formula & space group & case & method & remark & result & expt. \\
\hline
Hf2ZrSnO8 (hafnium zirconium tin oxide) & Pmm2 & - & PBEsol & - & average volume per atom 11 Å3/atom & - \\
AgCuPdSn & F-43m & on the lattice of AgCuNiSn & LDA (VWN) & - & mean density of states in a window of roughly ±0.2 eV centred on E_F 0.297 states/eV per atom; avg. Fermi velocity v_F 11.04 10⁵ m/s & - \\
In2Ga2As3Sb & R3m & -1.5% uniaxial strain along [0001] & PBEsol & - & strain energy E_s 2.082 meV atom⁻¹; σ_uniaxial (tensile > 0) -1.482 GPa & - \\
KLaZr2O6 & P4/mmm & - & SCAN & doubtful & reciprocal of the direction-averaged inverse hole effective mass 1.630 m₀ & - \\
Ni5Pd & P-3m1 & - & EAM (force field) & without LO-TO splitting & top zone-centre optical mode 304 cm^-1 & - \\
zinc-blende GaP & F-43m & +2% uniaxial strain along [110] & r²SCAN & - & calculated bandgap 1.6 eV & unstrained GaP (F-43m): band gap 2.27 eV \\
8H-ZnS & - & biaxially strained by +0.8% in the (0001) plane & LDA & - & CBM effective mass 0.16 m₀ & unstrained ZnS (phase not stated): electron mass 0.28 m_e (at Γ) \\
anti-NiAs-type NbN & - & - & PBE & - & mean density of states in a window of roughly ±0.2 eV centred on E_F 0.199 states/eV per atom; avg. Fermi velocity v_F 4.723 10⁵ m/s & - \\
Ga3SbN4 & Cm & - & GFN1-xTB (tight binding) & - & average volume per atom 13 Å3/atom & - \\
PtNiSi (platinum nickel silicide) & F-43m & - & LDA & doubtful: the cell is unstable against strain in DFT & second-order elastic constant C11 223.1 GPa; second-order elastic constant C12 204.1 GPa; second-order elastic constant C44 -28.88 GPa & - \\
K2NaAlF6 & Fm-3m & - & PBE & - & static dielectric constant κ 7 & - \\
B2 TiRu & Pm-3m & - & PBEsol & - & bulk modulus 235 GPa & - \\
Ba4Hf3ZrS12 (barium hafnium zirconium sulfide) & P-1 & ε_[001] = -2%, uniaxial & PBEsol & - & average volume per atom 24 Å3/atom & - \\
Sb2AlFeO6 & Pmm2 & - & PBEsol & not the ground state & maximum atom-resolved spin moment 3.866 μB & - \\
rock-salt TiN & Fm-3m & biaxially strained by +1.5% in the (110) plane & PBE & - & mean density of states in a window of roughly ±0.2 eV centred on E_F 0.435 states/eV per atom; avg. Fermi velocity v_F 6.824 10⁵ m/s; strain energy E_s 7.709 meV atom⁻¹; mean in-plane stress (negative in compression) 8.246 GPa & - \\
Y2ScInN4 & Cm & -0.75% uniaxial strain along [100] & LDA & - & calculated bandgap 0.9 eV & - \\
NaMnOF3 & P2_1 & - & PBE+U & - & maximum atom-resolved spin moment 3.170 μB & - \\
wurtzite CdTe & P63mc & -2% biaxial strain in the (11-20) plane & bond-order (force field) & - & average volume per atom 33 Å3/atom & unstrained CdTe (F-43m): volume 34.01 Å³/atom (diffraction) \\
CaYPS & P4/mmm & - & SevenNet-0 (machine-learned potential) & - & bulk modulus 73 GPa & - \\
Ca3Ag3As2P & P-6 & - & AM05 & doubtful: it includes the strain energy of another functional's geometry & energy difference ΔE with respect to the P-62m ordered configuration -3.099 meV atom⁻¹ & - \\
WReS3Se & P3m1 & - & LDA & - & mean density of states in a window of roughly ±0.2 eV centred on E_F 0.590 states/eV per atom; maximum atom-resolved spin moment 0.000 μB & - \\
Zn2PCl & P3m1 & - & r²SCAN & - & E_f -0.6 eV atom⁻¹ & - \\
calcite CaCO3 & - & - & PBEsol & - & lowest zone-centre optic mode frequency (negative when imaginary) 99.55 cm^-1; mean electronic dielectric constant ε_∞ 2.796; n_avg (long-wavelength limit, mean over directions) 1.672; optical anisotropy Δn (n_e − n_o) -0.190 & electronic permittivity 2.63 (in the basal plane, infrared reflectance), refractive index 1.63 (average, white pigment), size of the birefringence 0.172 (chalk pigment) \\
TiRuO4 (titanium ruthenium oxide) & P-42_1m & ε_[001] = -1%, uniaxial & SevenNet-0 (machine-learned potential) & - & strain energy E_s 0.585 meV atom⁻¹; σ_uniaxial (tensile > 0) -1.739 GPa & - \\
Cu2SiO4 & I41/amd & -0.75% uniaxial strain along [001] & PBEsol & - & average volume per atom 10 Å3/atom & - \\
Cu-Sn compound Cu5Sn3 & P-6m2 & - & PBEsol & - & average volume per atom 16 Å3/atom & - \\
Ba2NbPbO6 (barium niobium lead oxide) & P4/mmm & - & vdW-DF-C09 & - & mean density of states in a window of roughly ±0.2 eV centred on E_F 0.084 states/eV per atom & - \\
GeBiSbSe4 & - & sheet & WC & - & ionisation energy 5.6 eV & - \\
MgZn2Te3 (magnesium zinc telluride) & Pmm2 & - & PBE & - & calculated direct band gap 1.338 eV & - \\
H4ScNF4 & I4/mcm & - & PET-MAD-S 1.6+D3(BJ) (machine-learned potential) & - & lowest zone-centre optic mode frequency (negative when imaginary) -493.6 cm^-1 & - \\
In2AlN3 (indium aluminum nitride) & Cmc2_1 & - & GLLB-SC & - & calculated direct band gap 1.823 eV & - \\
AlB2N3 & Fmm2 & pressure: 1 GPa & LDA & - & average volume per atom 9 Å3/atom & - \\